{"formula": "Pr2CoTiO6", "sg": "No. 225", "xc": "DFT-PBEsol", "density ρ [g cm⁻³]": 7.341, "average nearest-neighbor distance [angstrom]": 2.045, "unit-cell parameter a [angstrom]": 7.597, "mean Pr-site bond distance (CN = 12) [angstrom]": 2.686}
{"formula": "TiVN2", "sg": "No. 25", "case": "-1% (010) biaxial strain", "xc": "PET-MAD-S 1.6 (machine-learned potential)", "strain energy [meV/atom]": 4.103, "avg. in-plane stress (+ = tension) [GPa]": -7.165}
{"formula": "Li6FeCl8 Suzuki phase", "xc": "DFT (LDA)", "largest on-site spin moment [μB]": 3.411}
{"formula": "Zr3Mo3C2N4", "sg": "P-3m1", "xc": "r2SCAN+D3(BJ)-ATM", "heat of formation [eV per atom]": -0.5}
{"formula": "zirconium germanate (ZrGeO4)", "sg": "No. 115", "case": "3 GPa", "xc": "DFT (LDA)", "calculated direct band gap [eV]": 0.995}
{"formula": "4H-silicon", "case": "+3% (11-20) biaxial strain", "xc": "rSCAN", "hole effective mass m_h* harmonically averaged over directions [m_e]": 0.247, "measured": "unstrained Si (phase not stated): hole mass 0.16 m_e (smallest effective mass)"}
{"formula": "Ga4TeSeS2", "sg": "Fmm2", "case": "-1% uniaxial strain along [001]", "xc": "DFT-r2SCAN", "strain energy [meV/atom]": 0.308, "uniaxial tensile stress (negative in compression) [GPa]": -0.227}
{"formula": "TaWIr2", "sg": "No. 123", "xc": "DFT-PBE", "remark": "doubtful: it includes the strain energy of another functional's geometry", "heat of formation [eV per atom]": -0.4}
{"formula": "Ni3PdGe4", "sg": "Pm", "xc": "LAK", "density of states within about 0.2 eV of the Fermi energy [states/eV per atom]": 0.291}
{"formula": "ThPt2Si2", "sg": "P4/nmm", "xc": "optB86b-vdW", "V/N [Å³/atom]": 18}
{"formula": "NbWSe4", "sg": "P-6m2", "case": "-2.4% biaxial strain in the (0001) plane", "xc": "GFN1-xTB (tight binding)", "min. optical phonon freq. at Γ (imag. as negative) [cm^-1]": 16.67}
{"formula": "NaLiFe2P2", "sg": "No. 99", "case": "-1% (001) biaxial strain", "xc": "PET-MAD-S 1.6 (machine-learned potential)", "V/N [Å³/atom]": 15}
{"formula": "beta-silicon nitride", "case": "-0.8% (10-10) biaxial strain", "xc": "DFT-PBEsol", "remark": "without LO-TO splitting", "highest-frequency Γ mode without LO–TO splitting [cm^-1]": 1054, "measured": "unstrained Si3N4 (P63/m): highest zone-centre phonon 1047 cm⁻¹ (Raman)"}
{"formula": "LiZnN", "sg": "F-43m", "case": "-0.8% biaxial strain in the (110) plane", "xc": "DFT-PBEsol", "V/N [Å³/atom]": 9, "measured": "unstrained LiZnN (F-43m): volume 9.67 Å³/atom (diffraction)"}
{"formula": "Al2In2BiAs2Sb", "sg": "No. 25", "case": "under uniaxial strain of -1% in the [010] direction", "xc": "DFT-PBE", "strain energy [meV/atom]": 0.524, "uniaxial tensile stress (negative in compression) [GPa]": -0.510}
{"formula": "YTaO4", "sg": "P21", "xc": "DFT-PBEsol", "hole effective mass m_h* harmonically averaged over directions [m_e]": 1.880}
{"formula": "ordered Ga0.25Al0.75N", "sg": "No. 6", "case": "+2% (010) biaxial strain", "xc": "MACE-MPA-0+D3(BJ) (machine-learned potential)", "strain energy [meV/atom]": 9.657, "avg. in-plane stress (+ = tension) [GPa]": 7.268}
{"formula": "TiTa3Co8", "sg": "No. 115", "case": "-1% (001) biaxial strain", "xc": "EAM (force field)", "strain energy [meV/atom]": 2.003, "avg. in-plane stress (+ = tension) [GPa]": -2.498}
{"formula": "hunchunite (Au2Pb)", "case": "-0.8% (001) biaxial strain", "xc": "DFT-PBEsol", "remark": "doubtful: the k-mesh, or the interpolation on it, may be too coarse", "V/N [Å³/atom]": 21, "measured": "unstrained Au2Pb (Fd-3m): volume 20.75 Å³/atom (diffraction)"}
{"formula": "TaCrC2", "sg": "No. 166", "xc": "DFT (LDA)", "calculated band gap [eV]": 0.0}
{"formula": "CuCd4As3", "sg": "No. 187", "xc": "MACE-MPA-0 (machine-learned potential)", "remark": "doubtful: it relaxed to a cell whose proportions differ from the given one's by over 8%", "min. optical phonon freq. at Γ (imag. as negative) [cm^-1]": -26.56}
{"formula": "CuPt-ordered Ga2PAs", "sg": "R3m", "xc": "MACE-MPA-0 (machine-learned potential)", "V/N [Å³/atom]": 22}
{"formula": "rocksalt silver bromide", "case": "+1% (111) biaxial strain", "xc": "AM05", "strain energy [meV/atom]": 0.290, "avg. in-plane stress (+ = tension) [GPa]": 0.195}
{"formula": "InBSb2", "sg": "No. 160", "xc": "PET-MAD-S 1.6 (machine-learned potential)", "remark": "without LO-TO splitting", "highest-frequency Γ mode without LO–TO splitting [cm^-1]": 541}